Calculated properties

## orthorhombic titanium vanadium nitride (Ti4VN5) (No. 71), (001) facet, 14.8 Å thick film
PBEsol results
WF: 3.24 eV

## YP (Fm-3m), (001) surface, 22.4 Å film
PBE results
WF: 4.16 eV

## (001)-oriented tetragonal SeS surface (No. 123), 11.0 Å thick film
LDA results
WF: 5.40 eV

## (001)-oriented bcc Fe surface, 9.8 Å thick film
PBEsol results
WF: 4.04 eV
experiment: work function 4.67 eV ((001) face)